{"compound": "cesium rhenium fluoride (Cs2ReF6)", "space_group": "No. 164", "method": "HSE06 hybrid DFT", "calculated band gap [eV]": 4.21}
{"compound": "SrSbS4", "space_group": "No. 2", "system": "+1.5% biaxial strain in the (001) plane", "method": "DFT (PBEsol)", "electron effective mass [mₑ]": 0.44}
{"compound": "HgZnSeTe", "space_group": "Pmn21", "system": "-0.5% uniaxial strain along [100]", "method": "r2SCAN meta-GGA", "volume per atom [Å^3/atom]": 28.5}
{"compound": "Mg3CdBeSeTe4", "space_group": "No. 8", "method": "GW (G₀W₀@r²SCAN)", "calculated minimum direct band gap [eV]": 2.728}
{"compound": "PtCo4In", "space_group": "P-6m2", "method": "OFR2", "remark": "doubtful: it includes the strain energy of another functional's geometry", "E_f [eV per atom]": 0.23}
{"compound": "Al7P4Sb3", "space_group": "No. 146", "method": "DFT (PBEsol)", "E_f [eV per atom]": -0.34}
{"compound": "indium carbide (InC12)", "system": "2D sheet, on the lattice of LiC12", "method": "r2SCAN meta-GGA", "mean distance to the closest neighbouring atom [angstrom]": 1.600, "vertical height h between the lowest and highest atoms [angstrom]": 6.765, "⟨d⟩ from the In site to its 12 NNs [angstrom]": 3.671}
{"compound": "Tl2SnF2Cl4", "space_group": "C2/m", "system": "-1% biaxial strain in the (001) plane", "method": "rev-vdW-DF2", "m_h* (harmonic average over directions) [mₑ]": 0.797, "ΔE vs. the undeformed cell [meV atom⁻¹]": 0.506, "average in-plane stress (tensile positive) [GPa]": -0.193}
{"compound": "Hf2WAl2Ga intermetallic", "space_group": "No. 12", "system": "+4.5% shear strain between [001] and [010]", "method": "PET-MAD-S 1.6 (machine-learned potential)", "ΔE vs. the undeformed cell [meV atom⁻¹]": 8.526, "shear stress σ_s [GPa]": 3.575}
{"compound": "GaMnIr2", "space_group": "P4/mmm", "method": "r2SCAN meta-GGA", "electronic DOS in a window of about ±0.2 eV centered on the Fermi energy [states/eV per atom]": 0.496, "average v_F [10⁵ m/s]": 3.369, "spin polarisation near the Fermi level [%]": 77.10, "polycrystalline shear modulus in the Voigt-Reuss-Hill approximation [GPa]": 89.42, "Hill-averaged Young's modulus [GPa]": 238.6, "second-order elastic constant C11 [GPa]": 388.0}
{"compound": "hcp Cu", "space_group": "P63/mmc", "method": "BLYP", "volume per atom [Å^3/atom]": 12.8, "measured": "Cu (Fm-3m): volume = 11.81 Å³/atom (diffraction)"}
{"compound": "CsAg2PS4", "space_group": "No. 121", "method": "r²SCAN+D3(BJ)", "calculated band gap [eV]": 1.65}
{"compound": "silver zinc chloride (Ag2ZnCl4)", "space_group": "No. 5", "method": "DFT (PBEsol)", "volume per atom [Å^3/atom]": 24.7}
{"compound": "AuCu intermetallic", "space_group": "No. 221", "system": "-2.4% biaxial strain in the (001) plane", "method": "AM05", "electronic DOS in a window of about ±0.2 eV centered on the Fermi energy [states/eV per atom]": 0.295, "average v_F [10⁵ m/s]": 10.92, "average in-plane stress (tensile positive) [GPa]": 0.135}
{"compound": "nickel zinc antimonide (Ni9ZnSb2)", "space_group": "No. 123", "method": "SevenNet-0 (machine-learned potential)", "E_f [eV per atom]": -0.15}
{"compound": "corundum-type Mg4Ta2O9", "system": "at 6 GPa", "method": "DFT (PBEsol)", "calculated minimum direct band gap [eV]": 4.240}
{"compound": "vanadium sulfide (VS)", "space_group": "No. 186", "system": "spins up-down-up-down", "method": "SOGGA", "net magnetization [Bohr magnetons per atom]": 0.00}
{"compound": "Ir3Pt2Al5 intermetallic", "space_group": "No. 123", "system": "+2% biaxial strain in the (001) plane, other dimensions held", "method": "OFR2", "electronic DOS in a window of about ±0.2 eV centered on the Fermi energy [states/eV per atom]": 0.258, "ΔE vs. the undeformed cell [meV atom⁻¹]": 16.40, "average in-plane stress (tensile positive) [GPa]": 9.222}
{"compound": "Heusler MnCo2Si", "system": "+1.6% biaxial strain in the (001) plane", "method": "DFT (PBEsol)", "volume per atom [Å^3/atom]": 10.9, "measured": "unstrained MnCo2Si (Fm-3m): volume = 11.09 Å³/atom (diffraction)"}
{"compound": "CrNbN2", "space_group": "Cm", "method": "r2SCAN meta-GGA", "volume per atom [Å^3/atom]": 9.9}
{"compound": "PbO", "space_group": "Fm-3m", "method": "DFT-LDA", "v_L (polycrystal) [km/s]": 3.781, "transverse acoustic velocity v_T in polycrystalline form [km/s]": 1.847, "elastic Debye temperature θ_D [K]": 241.5}
{"compound": "ordered Hf2.5Zr0.5N", "space_group": "No. 5", "method": "BEEF-vdW", "electronic DOS in a window of about ±0.2 eV centered on the Fermi energy [states/eV per atom]": 0.713}
{"compound": "magnesium cadmium scandium nitride (MgCdScN)", "space_group": "No. 6", "system": "Pm order with 33% unlike pairs", "method": "PET-OMAD-S (machine-learned potential)", "ΔE vs. P2/m order [meV atom⁻¹]": -4.594}
{"compound": "Sr2GaSiN", "space_group": "No. 11", "method": "MS2", "remark": "doubtful: it includes the strain energy of another functional's geometry", "E_f [eV per atom]": -0.57}